Simulation summary

Calculations on copper thallium telluride (CuTlTe2) [I-42d] with SevenNet-0 (machine-learned potential) yield a K0 of 47 GPa.

Calculations on Be2Sn2P3Sb [C2] with r2SCAN yield a K0 of 71 GPa.

Calculations on Ac2SiI2 [P-3m1] (at the lattice parameters of Ac2SiBr2) with rev-vdW-DF2 yield a K0 of 52 GPa.

Calculations on barium titanium oxide (Ba6TiO8) [Fm-3m] with SevenNet-l3i5 (machine-learned potential) yield a K0 of 72 GPa.

With EAM (force field), we obtain for Co5AlCu [I4mm] (remark: doubtful: it relaxed to a cell whose proportions differ from the given one's by over 8%) a K0 of 122 GPa.

With MACE-MPA-0 (machine-learned potential), we obtain for sodium lutetium silver chloride (NaLuAg2Cl6) [R3] (pressure: 6 GPa) a K0 of 57 GPa.

With BEEF-vdW, we obtain for the Ti-Ru-Ni compound TiRu2Ni [P4/mmm] a K0 of 221 GPa.

With PBEsol, we obtain for Y4SnPTe2 [Imma] (C2/m order with 62% unlike pairs) a K0 of 69 GPa.

With BLYP, we obtain for CsIF2 [P63/mmc] a K0 of 13 GPa.

Calculations on the Fe-Co compound Fe4Co5 [I4/mmm] with MEAM (force field) yield a K0 of 208 GPa.

Calculations on CsBrF2 [P63/mmc] with BLYP yield a K0 of 13 GPa.

Calculations on NbTaW4CN5 [Pm] with MACE-MPA-0 (machine-learned potential) yield a K0 of 375 GPa.

With LDA, we obtain for RbBe4As3 [P4/mmm] a K0 of 53 GPa.

With PBEsol, we obtain for YAl [Cmcm] a K0 of 62 GPa.

Calculations on titanium iron silicide (TiFe2Si) [Fm-3m] with r2SCAN yield a K0 of 252 GPa.

Calculations on the Co-Pt-Ni compound Co5Pt4Ni [P3m1] with EAM (force field) yield a K0 of 210 GPa.

Calculations on the K-Cd-Zn-Sn compound K4CdZnSn2 [C2/m] with PBEsol yield a K0 of 16 GPa.

Calculations on cristobalite-type PNO [I212121] with PBEsol yield a K0 of 49 GPa. Experimentally, PNO (alloy, I-42d) has a bulk modulus of 71 GPa (X-ray diffraction in a diamond anvil cell to 48 GPa).

With GAM, we obtain for potassium palladium silver oxide (K5PdAgO2) [P4/mmm] a K0 of 19 GPa.

Calculations on zirconium selenide (ZrSe2) [R-3m] with HSE06+D3 yield a K0 of 26 GPa.

Calculations on hafnium aluminum arsenide (Hf3AlAs) [Cmcm] with r2SCAN yield a K0 of 118 GPa.

With PBEsol, we obtain for magnesium cadmium mercury telluride (MgCdHgTe3) [C2221] a K0 of 40 GPa.

Calculations on the Ta-Rh compound TaRh2 [Immm] (at the lattice parameters of TaPd2) with PET-OMat-S (machine-learned potential) yield a K0 of 201 GPa.

Calculations on rubidium thallium zinc arsenide (RbTlZn2As2) [P-3m1] (at the lattice parameters of RbTlZn2Sb2) with PBEsol yield a K0 of 16 GPa.

With PBEsol, we obtain for Ba4As2S [Fd-3m] (at the lattice parameters of Ba4P2S) a K0 of 34 GPa.

Calculations on Ni3Ag2Cu2 [C2/m] (on the lattice of Pd3Ag2Cu2) with PET-OMat-S (machine-learned potential) yield a K0 of 53 GPa.

Calculations on BaLi4As2 [R-3m] with PET-OMat-S (machine-learned potential) yield a K0 of 34 GPa.

With MACE-MPA-0 (machine-learned potential), we obtain for MgCd5S4Te2 [P3m1] a K0 of 42 GPa.

With HSE06, we obtain for BaRu3Cu2 [P6/mmm] a K0 of 138 GPa.

Calculations on sodium copper selenide (NaCuSe) [P63/mmc] with LDA yield a K0 of 49 GPa.

Calculations on barium strontium oxide (BaSr4O5) [C2/m] with PET-MAD-S 1.6 (machine-learned potential) yield a K0 of 87 GPa.

With MACE-MPA-0 (machine-learned potential), we obtain for the Y-Hf-Ir compound YHfIr2 [P4/mmm] a K0 of 150 GPa.